Simulation summary

Crystal, Space group, System, Functional, Remark, Result, measured
Mn2WVTa4, P4/mmm, -, DFT-r2SCAN, -, N(E) within ~0.2 eV of EF 0.625 states/eV per atom, -
Fe3Cr, P4/mmm, -, MEAM (force field), -, E − E(R-3m) -5.70 meV/atom, -
FeMn3Nb4, Pmmm, under biaxial strain of +1.6% in the (010) plane, DFT-PBEsol, -, average volume per atom 14.0 A^3/atom, -
ZrCu2Sr2Se5, C2/m, under uniaxial strain of +3% in the [010] direction, GW (G0W0@r2SCAN), -, computed bandgap energy 0.65 eV, -
Sr2ZnO2Cl2, C2/m, -, DD-r2SCANH, -, computed bandgap energy 6.81 eV, "Sr2ZnO2Cl2 (I4/mmm): band gap = 3.66 eV (powder, 295 K, diffuse reflectance)"
CH5NS2, Pc, under 4 GPa, BEEF-vdW, -, average volume per atom 11.4 A^3/atom, -
Ni4PdPtRu2, Pmm2, under biaxial strain of -1% in the (010) plane, DFT-r2SCAN, -, a-axis lattice constant 3.645 Å; cell length b 3.790 Å; lattice parameter c 7.183 Å; density 12.36 g/cm3; average distance from each atom to its closest neighbor 2.511 Å; shortest Ni–neighbor distance in the first coordination shell 2.456 Å, -
In2TeSe, Fmmm, -0.75% biaxial strain in the (010) plane, MACE-MPA-0 (machine-learned potential), -, strain energy Es 0.630 meV/atom; average of the two in-plane principal stresses (tension taken as positive) -0.428 GPa, -
CdZr4C2As, P-6m2, -, SevenNet-0 (machine-learned potential), -, C44 48.12 GPa; ν (Hill average) 0.340; longitudinal acoustic velocity (polycrystalline average) 5.324 km s⁻¹; transverse sound velocity vt of the polycrystalline aggregate 2.623 km s⁻¹; Debye characteristic temperature from elastic data 336.7 K, -
carbon ditelluride, Cmce, under 4 GPa, rVV10, -, bulk modulus B 25 GPa, -
ZrHf2S3Te3, P3m1, -, r2SCAN+rVV10, -, formation energy from the elements -1.41 eV atom⁻¹, -
huntite-type Al3YB4O12, -, under 16 GPa, DFT-r2SCAN, -, electron effective mass 2.12 m_0, -
CaLaIrZn, Amm2, -1.5% uniaxial strain along [001], DFT-r2SCAN, -, a-axis lattice constant 4.158 Å; cell length b 4.190 Å; lattice parameter c 11.21 Å; density 7.423 g/cm3; average distance from each atom to its closest neighbor 2.827 Å; shortest Ca–neighbor distance in the first coordination shell 3.079 Å, -
Al2NiCo, Fm-3m, -, AM05, -, N(E) within ~0.2 eV of EF 0.766 states/eV per atom; largest atomic spin magnetic moment 0.000 μ_B, -
CuPt3Co3, Cm, -, EAM (force field), without LO-TO splitting, highest-frequency Γ mode without LO–TO splitting 263 cm-1, -
BaAl2TiO6, P4/mmm, -, PBEsol+DMFT, -, largest long-lived d-shell local moment in the paramagnetic state 0.000 μ_B; max. d-shell μ_inst 1.183 μ_B, -